Within GW (G0W0 from PBE), tetragonal PbTiO₃ in P4mm (biaxial ε∥ = -2.4%, (001) plane) is found to have a computed lowest direct band-gap energy E_dir of 4.386 eV. A two-dimensional (2D) nanosheet of GeBi₂Te₄ (constrained to the MnBi₂Te₄ lattice) was studied in PBEsol (remark: doubtful), where its computed lowest direct band-gap energy E_dir equals 1.082 eV. In the lab, CdCl2 (R-3m) shows a band gap of 6.4 eV (single crystal, near-normal-incidence reflectance). Within GW (G0W0 from LDA), tetragonal CdCl₂ in P4̄m2 is found to have a computed lowest direct band-gap energy E_dir of 5.182 eV. Experiment gives unstrained Ge2SSe (alloy, Pnma) a smallest direct gap of 1.38 eV (polarised absorption and photoreflectance). monoclinic Ge₂SSe in P2₁/m ((001) in-plane biaxial strain of +3.6%, no out-of-plane cell relaxation) was studied in LDA, where its computed lowest direct band-gap energy E_dir equals 0.892 eV. Within PBEsol, Sc3InN4 in R-3m (at 10 GPa) is found to have a computed lowest direct band-gap energy E_dir of 1.547 eV. In experiments on GaP0.5As0.5 (alloy, F-43m), the smallest direct gap is 2.04 eV (polycrystal, 1e+17 carriers per cm³, 300 K, electroreflectance). Ga2AsP in Cm (+2% uniaxial strain along [001]) was studied in HSE06@PBE, where its computed lowest direct band-gap energy E_dir equals 1.775 eV. Within PBE, GeSc2Se2Te2 in Imm2 (-2% uniaxial strain along [001]) is found to have a computed lowest direct band-gap energy E_dir of 0.494 eV. Within PBEsol, rhombohedral Mg₄Zn₃O₇ in R3̄m (-1.5% strain applied along the [11̄00] axis) is found to have a computed lowest direct band-gap energy E_dir of 1.905 eV. trigonal TiSnS₄ in P3̄m1 was studied in PBE, where its computed lowest direct band-gap energy E_dir equals 0.583 eV. Measurements on unstrained KMgBi (P4/nmm) find a band gap of 0.02 eV (single crystal, 5.2 K, scanning tunnelling spectroscopy). tetragonal KMgBi in P4/nmm ([100]–[001] shear strain: +1.5%) was studied in r²SCAN0, where its computed lowest direct band-gap energy E_dir equals 1.870 eV. tetragonal LiInO₂ (ε = +2% along [001], all other strain components zero) was studied in LDA, where its computed lowest direct band-gap energy E_dir equals 2.684 eV. monoclinic HfZrO₄ in P2₁/m ((001) in-plane biaxial strain of +2%, no out-of-plane cell relaxation) was studied in HSE06@PBE, where its computed lowest direct band-gap energy E_dir equals 6.292 eV. triclinic TaVNb₂O₁₀ in P1 (biaxial ε∥ = -4.5%, (010) plane) was studied in HSEsol, where its computed lowest direct band-gap energy E_dir equals 2.942 eV. cubic LaSnAlTiO₆ in F4̄3m was studied in r2SCAN, where its computed lowest direct band-gap energy E_dir equals 2.340 eV. Within HSEsol, tetragonal Ba₂ZrTiO₆ in P4mm (initial space group Cm) is found to have a computed lowest direct band-gap energy E_dir of 3.839 eV. RbHClF in Ima2 (on the lattice of CsHClF) was studied in HSE06, where its computed lowest direct band-gap energy E_dir equals 6.207 eV. In the lab, InS (orthorhombic, Pnnm) at ambient pressure shows a smallest direct gap of 2.58 eV (single crystal, 10 K, optical absorption). Within WC, orthorhombic InS (under 2 GPa pressure) is found to have a computed lowest direct band-gap energy E_dir of 1.301 eV. Within PBEsol, orthorhombic Sr₃Zr₂TiO₉ in Cmmm ([010]–[100] shear strain: +1.5%) is found to have a computed lowest direct band-gap energy E_dir of 2.862 eV. Within HSE06, rhombohedral SiGe in R3m (biaxial ε∥ = -0.5%, (112̄0) plane) is found to have a computed lowest direct band-gap energy E_dir of 1.387 eV. cubic AlB₃Sb₄ in P4̄3m was studied in r2SCAN (remark: doubtful: the gap is so narrow that the bands may be crossed or inverted), where its computed lowest direct band-gap energy E_dir equals 0.066 eV. As measured, unstrained Ga2Se3 (β, Cc) has a band gap of 1.98 eV (300 K, electrical). beta-Ga₂Se₃ (biaxial ε∥ = -1.5%, (100) plane) was studied in HSE06@PBE, where its computed lowest direct band-gap energy E_dir equals 1.794 eV. monoclinic Ir₂Cl₃Br₃ in Pm was studied in r2SCAN, where its computed lowest direct band-gap energy E_dir equals 1.487 eV. In experiments on BaAlBO3F2 (P-62c), the optical gap is 7.52 eV (UV absorption edge). hexagonal BaAlBO₃F₂ in P6̄2c was studied in HSE06@PBE, where its computed lowest direct band-gap energy E_dir equals 8.381 eV. orthorhombic SrGe₆N₈ in Imm2 (constrained to the SrSi₆N₈ lattice) was studied in PBEsol, where its computed lowest direct band-gap energy E_dir equals 3.098 eV. rhombohedral Y₂Sc₂InN₅ in R3m (ε = -2.25% along [0001], all other strain components zero) was studied in PBEsol, where its computed lowest direct band-gap energy E_dir equals 1.177 eV. Within PBEsol, C5SiN8 in I-4 is found to have a computed lowest direct band-gap energy E_dir of 1.135 eV. Within LDA, triclinic Mg₃GeZn₂O₆ in P1 is found to have a computed lowest direct band-gap energy E_dir of 1.986 eV. tetragonal In₂YAlN₄ in I4̄ was studied in HSE06, where its computed lowest direct band-gap energy E_dir equals 2.632 eV. Within LDA, tetragonal Y₂O₂Te in I4/mmm is found to have a computed lowest direct band-gap energy E_dir of 2.184 eV. Within HSE06, monoclinic SnSi₄Ge₁₁ in Pm (biaxial ε∥ = +2%, (010) plane) is found to have a computed lowest direct band-gap energy E_dir of 0.484 eV. monoclinic AlGaSnO₅ in P2/m was studied in LAK, where its computed lowest direct band-gap energy E_dir equals 2.954 eV. Within PBE+D3(BJ), rhombohedral Mg₂SnGeO₆ in R3 (biaxial ε∥ = -2%, (112̄0) plane) is found to have a computed lowest direct band-gap energy E_dir of 2.368 eV.